{"formula": "Ag3CuS2", "sg": "I41/a", "case": "-1.6% biaxial strain in the (001) plane", "xc": "r²SCAN", "strong-absorption onset (α = 10 μm⁻¹) [eV]": 2.058, "reflectance at 589 nm [%]": 34.86, "index of refraction at 589 nm": 3.799, "index of refraction at 193 nm": 1.809, "k (193 nm)": 1.695}
{"formula": "InAl2B2BiSb4", "sg": "Imm2", "xc": "LAK", "density of electronic states g(E) within roughly 0.2 eV on either side of the Fermi level [states/eV per atom]": 0.054}
{"formula": "Ga2ClBr5", "sg": "Pm", "xc": "GW (G₀W₀@r2SCAN)", "remark": "doubtful: differences from other cells or methods may come from unequal k-meshes, smearings or other settings", "calculated band-gap energy [eV]": 6.41}
{"formula": "Hf2Nb2WC5", "sg": "R3m", "xc": "r²SCAN", "density of electronic states g(E) within roughly 0.4 eV on either side of the Fermi level [states/eV per atom]": 0.276}
{"formula": "brownmillerite-type Sr2In2O5", "case": "-1.6% biaxial strain in the (100) plane", "xc": "PBEsol", "V/N [A^3/atom]": 15.3, "experimental value": "unstrained Sr2In2O5 (Ima2): volume = 15.46 Å³/atom (diffraction)"}
{"formula": "CsRhS2", "sg": "R3m", "xc": "HSE06", "calculated band-gap energy [eV]": 2.23}
{"formula": "InYAl2N4", "sg": "P3m1", "xc": "mBJ", "calculated smallest valence-to-conduction band gap at the same k-point [eV]": 2.392}
{"formula": "Pb2Hf2ZrO8", "sg": "C2/m", "case": "at 15 GPa", "xc": "r²SCAN", "d_max from O to its first coordination shell [Å]": 2.324, "ΔV/V_0 [%]": -11.78}